Simulation summary

According to LDA, monoclinic In2Ag6Ni3 (C2/m, #12) has a density of states within about 0.4 eV of the Fermi level of 0.555 states/eV per atom. According to HSE06, ErAlSi2 (P-3m1) has a calculated band gap of 0.00 eV. At the PBEsol level, rhombohedral Al3GaSc3N7 (R3m, #160) (+1% [1-100] uniaxial strain) (remark: doubtful) shows a mean electron mass of 0.43 m_e. According to rVV10, C4H9NO2Se (P-1) (-0.5% uniaxial strain along [010]) has a hole mass (harmonic mean over directions) of 2.439 m_e, an energy relative to the unstrained cell of -0.003 meV/atom and a uniaxial stress, positive in tension of -0.287 GPa. According to rVV10, monoclinic C22F14 (C2/m, #12) has a volume of 12.2 Å³/atom. Measurements on it find a volume of 12.50 Å³/atom (diffraction). According to PBEsol, NbGe2 (I4/mmm) (-0.75% biaxial strain in the (001) plane) has a volume of 15.8 Å³/atom. According to PBEsol, orthorhombic Zn2Rh3Lu3Mg (Amm2, #38) (using the MgY3Rh3Zn2 cell parameters) has a density of states within about 0.2 eV of the Fermi level of 0.509 states/eV per atom. At the HSE06 level, orthorhombic ReTaTe4 (Pmmn, #59) shows a calculated band gap of 0.98 eV. According to r2SCAN+SOC, trigonal Ti3C2 (P-3m1, #164) has a density of states within about 0.2 eV of the Fermi level of 0.646 states/eV per atom. According to revTPSS, trigonal Al2LuYO6 (P-3m1, #164) has a volume of 11.4 Å³/atom. At the MACE-MPA-0 (machine-learned potential) level, trigonal Y6O6TeS2 (P-31m, #162) shows a bulk modulus of 94 GPa. At the PBEsol level, NaSbSeTe (R3m) shows a calculated smallest direct gap of 1.204 eV. According to rev-vdW-DF2, orthorhombic HfNAt (Pmmn, #59) has a bulk modulus of 41 GPa. According to r2SCAN, rhombohedral MnAg2SeO6 (R3, #146) (parallel spins) has a net moment of 0.30 μB/atom. At the r2SCAN level, monoclinic InB3P3As (Cm, #8) shows a shortest distance from B to its first shell of neighbours of 1.953 Å and a longest distance from B to its first shell of neighbours of 2.290 Å. At the r2SCAN level, tetragonal Ga2AuNiZn4 (P4/mmm, #123) (using the Zn4NiCuGa2 cell parameters) shows a density of states within about 0.2 eV of the Fermi level of 0.323 states/eV per atom. At the PBEsol+DMFT level, Ni3Co4Ga (P4/mmm) shows a largest lasting moment of a d shell in the paramagnet of 0.861 μB, a largest instantaneous moment of a d shell of 1.612 μB and a mass enhancement of the quasiparticles of 2.297. At the PET-OMat-S (machine-learned potential) level, monoclinic V2MoTaGeSi (Pm, #6) shows a bulk modulus of 191 GPa. At the PET-OMAD-S+D3(BJ) (machine-learned potential) level, P4SeO7 (P-1) (at 8 GPa) shows a volume of 11.7 Å³/atom. According to PBEsol, monoclinic Ni4RuCo3Si4 (Cm, #8) (remark: doubtful: the cells may be in different spin or electronic states, so their differences needn't come from the stated change) has a density of states within about 0.4 eV of the Fermi level of 0.779 states/eV per atom. According to rVV10, triclinic C6H2B2Br2Se4 (P-1, #2) (using the C6H2B2Cl2Se4 cell parameters) (remark: doubtful) has a hole mass (harmonic mean over directions) of 2.646 m_e. At the HSE06+D3 level, La2PbI2 (R-3m) (-0.5% biaxial strain in the (001) plane) shows a calculated smallest direct gap of 0.817 eV, a median energy of the optical transitions of 2.707 eV, an energy relative to the unstrained cell of 0.396 meV/atom and a mean in-plane stress, positive in tension of -0.308 GPa. According to SevenNet-l3i5 (machine-learned potential), orthorhombic Pd3CoTi2Ge3 (Amm2, #38) has an energy of formation of -0.53 eV/atom. At the PBEsol level, tetragonal WZnPb2O6 (I4/m, #87) (pressure: 6 GPa) shows a calculated band gap of 2.25 eV. At the PBEsol level, rhombohedral CdMgC2N4 (R-3m, #166) shows a static permittivity of 10.1. According to PET-MAD-S 1.6 (machine-learned potential), Zr3Pd4P4 (I-42m) has a lowest optical phonon at the zone centre (negative if imaginary) of -64.80 cm⁻¹. According to PBEsol, HfRu4Zn2Ge (P4/mmm) has an energy of formation of -0.28 eV/atom. According to PBEsol, monoclinic NiHfSi3 (P2/m, #10) has an energy of formation of -0.62 eV/atom. According to HSE06+D3, hexagonal SiHF3 (P6_3, #173) (pressure: 8 GPa) (remark: doubtful: two programs disagree under rVV10) has a lattice constant c of 4.284 Å. According to PBEsol+D3, PbMgLa2O5 (Immm) (on the lattice of BaMgLa2O5) has a calculated band gap of 1.68 eV. According to r2SCAN, Rb4PtAs2 (R-3m) (at 1.5 GPa) has a density of states within about 0.2 eV of the Fermi level of 0.955 states/eV per atom. According to r2SCAN+D3(BJ), rhombohedral Te3As4 (R-3m, #166) (+2.4% equibiaxial strain in (0001), other strain components zero) has a density of states within about 0.2 eV of the Fermi level of 0.065 states/eV per atom, an energy relative to the unstrained cell of 12.21 meV/atom and a mean in-plane stress, positive in tension of 3.084 GPa.